{"compound": "ScSbSeTe₂", "system": "Bi_Se defect in a sheet, 1 in every 4 substituted", "method": "r2SCAN", "a-axis length [angstrom]": 4.099, "b-axis length [angstrom]": 7.426, "thickness d from the bottommost to the topmost atom [angstrom]": 7.003, "mean dopant–neighbour distance over the 3 closest atoms [angstrom]": 3.013, "per-atom area change ΔA/A0 [%]": 0.568}
{"compound": "SrPdNiZn", "space_group": "R3m, No. 160", "method": "r2SCAN", "a-axis length [angstrom]": 4.288, "unit-cell edge length c [angstrom]": 15.60}
{"compound": "Y₂Sc₄AlN₇", "space_group": "R-3m, No. 166", "method": "r2SCAN", "a-axis length [angstrom]": 3.226, "unit-cell edge length c [angstrom]": 55.17}
{"compound": "MgNiSi", "space_group": "P4/nmm, No. 129", "system": "Au_Ni defect, 1 in every 8 substituted", "method": "r2SCAN", "a-axis length [angstrom]": 3.906, "unit-cell edge length c [angstrom]": 6.021, "mean dopant–neighbour distance over the 4 closest atoms [angstrom]": 2.496, "relative variation of the volume per atom [%]": 2.901}
{"compound": "fischesserite (Ag₃AuSe₂)", "system": "Mg_Au defect, 1 in every 4 substituted", "method": "r2SCAN", "a-axis length [angstrom]": 10.07, "mean dopant–neighbour distance over the 2 closest atoms [angstrom]": 2.502, "relative variation of the volume per atom [%]": 1.022}
{"compound": "Mo₃N₂", "space_group": "R-3m, No. 166", "method": "r2SCAN", "a-axis length [angstrom]": 2.851, "unit-cell edge length c [angstrom]": 23.88, "D_calc [g/cm³]": 9.361, "average nearest-neighbour interatomic distance [angstrom]": 2.146, "minimum atomic pair distance r_min [angstrom]": 2.134}
{"compound": "MgAg₈Sn₂", "space_group": "C2/m, No. 12", "method": "r2SCAN", "a-axis length [angstrom]": 15.40, "b-axis length [angstrom]": 4.144, "unit-cell edge length c [angstrom]": 6.647, "D_calc [g/cm³]": 9.124, "average nearest-neighbour interatomic distance [angstrom]": 2.885, "conventional unit cell angle β [deg]": 105.3}
{"compound": "Al₂AsSb", "space_group": "Cm, No. 8", "system": "Bi_Sb defect (site 1 of 3), 1 in every 8 substituted", "method": "r2SCAN", "a-axis length [angstrom]": 7.828, "b-axis length [angstrom]": 25.22, "unit-cell edge length c [angstrom]": 3.896, "mean dopant–neighbour distance over the 6 closest atoms [angstrom]": 2.874, "relative variation of the volume per atom [%]": 0.755}
{"compound": "V₂CrB₆", "space_group": "P6/mmm, No. 191", "system": "Ta_V defect, 1 in every 12 substituted", "method": "r2SCAN", "a-axis length [angstrom]": 5.167, "unit-cell edge length c [angstrom]": 3.060, "mean dopant–neighbour distance over the 12 closest atoms [angstrom]": 2.344, "relative variation of the volume per atom [%]": 1.247}
{"compound": "VRh₂", "space_group": "Pnma, No. 62", "method": "r2SCAN", "a-axis length [angstrom]": 5.177, "b-axis length [angstrom]": 4.105, "unit-cell edge length c [angstrom]": 7.682, "D_calc [g/cm³]": 10.45, "average nearest-neighbour interatomic distance [angstrom]": 2.482, "minimum atomic pair distance r_min [angstrom]": 2.482}
{"compound": "Hf₄NiSi", "space_group": "P4/mcc, No. 124", "method": "r2SCAN", "a-axis length [angstrom]": 6.479, "unit-cell edge length c [angstrom]": 5.210}
{"compound": "RbEuAsS₃", "space_group": "P2₁/c, No. 14", "system": "Sr_Rb defect, 1 in every 4 substituted", "method": "PBEsol", "a-axis length [angstrom]": 8.791, "b-axis length [angstrom]": 8.209, "unit-cell edge length c [angstrom]": 8.562, "mean dopant–neighbour distance over the 12 closest atoms [angstrom]": 3.402, "relative variation of the volume per atom [%]": -2.412}
{"compound": "Y₈SiSe₃S₄", "space_group": "R-3m, No. 166", "method": "r2SCAN", "a-axis length [angstrom]": 8.013, "unit-cell edge length c [angstrom]": 19.61}
{"compound": "NbMo₃S₃Se₅", "space_group": "Cm, No. 8", "system": "Te_Se defect (site 3 of 5), 1 in every 10 substituted", "method": "r²SCAN+D3(BJ)", "a-axis length [angstrom]": 26.17, "b-axis length [angstrom]": 3.311, "unit-cell edge length c [angstrom]": 5.731, "mean dopant–neighbour distance over the 3 closest atoms [angstrom]": 2.698, "relative variation of the volume per atom [%]": 1.576}
{"compound": "Rb₂TeO₂F₄", "space_group": "I4/m, No. 87", "system": "Sr_Rb defect, 1 in every 8 substituted", "method": "r2SCAN", "a-axis length [angstrom]": 5.925, "unit-cell edge length c [angstrom]": 9.623, "mean dopant–neighbour distance over the 8 closest atoms [angstrom]": 2.694, "relative variation of the volume per atom [%]": -2.066}
{"compound": "CaZn₁₁", "space_group": "I4₁/amd, No. 141", "system": "Mg_Zn defect (site 1 of 3), 1 in every 22 substituted", "method": "r2SCAN", "a-axis length [angstrom]": 10.57, "unit-cell edge length c [angstrom]": 6.758, "mean dopant–neighbour distance over the 12 closest atoms [angstrom]": 2.854, "relative variation of the volume per atom [%]": 1.521}
{"compound": "Y₃RhPd₂Sn₃", "space_group": "P31m, No. 157", "system": "Ge_Sn defect, 1 in every 9 substituted", "method": "r2SCAN", "a-axis length [angstrom]": 7.636, "unit-cell edge length c [angstrom]": 3.757, "mean dopant–neighbour distance over the 12 closest atoms [angstrom]": 3.097, "relative variation of the volume per atom [%]": -1.348}
{"compound": "Ba₂MgB₂O₆", "space_group": "R-3m, No. 166", "system": "Cl_O defect, 1 in every 24 substituted", "method": "r2SCAN", "a-axis length [angstrom]": 5.497, "unit-cell edge length c [angstrom]": 16.92, "average distance from the impurity site to its closest neighbour [angstrom]": 2.270, "relative variation of the volume per atom [%]": 5.097}
{"compound": "Sc₆RuP₂", "space_group": "P31m, No. 157", "system": "Zr_Sc defect (11-fold site), 1 in every 18 substituted", "method": "r2SCAN", "a-axis length [angstrom]": 7.205, "unit-cell edge length c [angstrom]": 3.860, "mean dopant–neighbour distance over the 11 closest atoms [angstrom]": 3.057, "relative variation of the volume per atom [%]": -0.096}
{"compound": "In4AsSb3", "space_group": "C2/m", "method": "r2SCAN", "a-axis length [angstrom]": 14.22, "b-axis length [angstrom]": 4.193, "unit-cell edge length c [angstrom]": 7.337, "D_calc [g/cm³]": 6.942, "average nearest-neighbour interatomic distance [angstrom]": 2.918, "conventional unit cell angle β [deg]": 100.3}
{"compound": "In7GaAsSb7", "space_group": "Cm", "system": "P substituting for Sb (site 1 of 7), 1 in 21", "method": "r2SCAN", "a-axis length [angstrom]": 7.863, "b-axis length [angstrom]": 4.542, "unit-cell edge length c [angstrom]": 29.82, "mean dopant–neighbour distance over the 4 closest atoms [angstrom]": 2.602, "relative variation of the volume per atom [%]": -1.311}
{"compound": "Y₂NiAs₂", "space_group": "P6₃/mmc, No. 194", "method": "PBEsol", "a-axis length [angstrom]": 4.045, "unit-cell edge length c [angstrom]": 14.12}
{"compound": "Hg₂GeSiAs₄", "space_group": "I-4, No. 82", "system": "Ag_Hg defect (site 1 of 2), 1 in every 8 substituted", "method": "r2SCAN", "a-axis length [angstrom]": 5.949, "unit-cell edge length c [angstrom]": 11.11, "mean dopant–neighbour distance over the 4 closest atoms [angstrom]": 2.559, "relative variation of the volume per atom [%]": -0.832}
{"compound": "V₂W₅C₂N₅", "space_group": "P3m1, No. 156", "system": "Ti_W defect (site 3 of 5), 20% Ti doping", "method": "r2SCAN", "a-axis length [angstrom]": 2.857, "unit-cell edge length c [angstrom]": 19.39, "mean dopant–neighbour distance over the 6 closest atoms [angstrom]": 2.182, "relative variation of the volume per atom [%]": -0.288}
{"compound": "Ga2PSb", "space_group": "Pmc21", "method": "HSE06", "a-axis length [angstrom]": 4.079, "b-axis length [angstrom]": 7.076, "unit-cell edge length c [angstrom]": 6.725, "D_calc [g/cm³]": 4.998, "average nearest-neighbour interatomic distance [angstrom]": 2.441, "average distance d_avg from Sb to the 4 nearest atoms [angstrom]": 2.624}
{"compound": "YMnGe", "space_group": "Pnma, No. 62", "method": "PBEsol", "a-axis length [angstrom]": 6.945, "b-axis length [angstrom]": 4.081, "unit-cell edge length c [angstrom]": 7.815, "expt.": "a = 7.043, b = 4.107, c = 8.17 Å (diffraction, on the paper's own axes)"}
{"compound": "Ca₂ZnNSb", "space_group": "P2₁/m, No. 11", "method": "HSE06", "a-axis length [angstrom]": 6.953, "b-axis length [angstrom]": 4.026, "unit-cell edge length c [angstrom]": 8.289, "D_calc [g/cm³]": 4.233, "average nearest-neighbour interatomic distance [angstrom]": 2.250, "conventional unit cell angle β [deg]": 108.0}
{"compound": "Hg5SeTe4", "space_group": "I-4", "method": "r2SCAN", "a-axis length [angstrom]": 10.26, "unit-cell edge length c [angstrom]": 6.499, "D_calc [g/cm³]": 7.725, "average nearest-neighbour interatomic distance [angstrom]": 2.767, "minimum atomic pair distance r_min [angstrom]": 2.700}
{"compound": "Y₆BiP₂Te₃", "space_group": "P-1, No. 2", "method": "r2SCAN", "a-axis length [angstrom]": 4.215, "b-axis length [angstrom]": 8.634, "unit-cell edge length c [angstrom]": 9.603}
{"compound": "MgLaIr2Ge2", "space_group": "P-3m1", "method": "r2SCAN", "a-axis length [angstrom]": 4.316, "unit-cell edge length c [angstrom]": 7.010}
{"compound": "A15 Mo3Ge", "space_group": "Pm-3n", "method": "r2SCAN", "a-axis length [angstrom]": 4.935, "expt.": "a = 4.933 Å (A15)"}
{"compound": "Be₂STe", "space_group": "I-42d, No. 122", "system": "As_S defect, 1 in every 8 substituted", "method": "r2SCAN", "a-axis length [angstrom]": 5.255, "unit-cell edge length c [angstrom]": 10.67, "mean dopant–neighbour distance over the 4 closest atoms [angstrom]": 2.247, "relative variation of the volume per atom [%]": 0.932}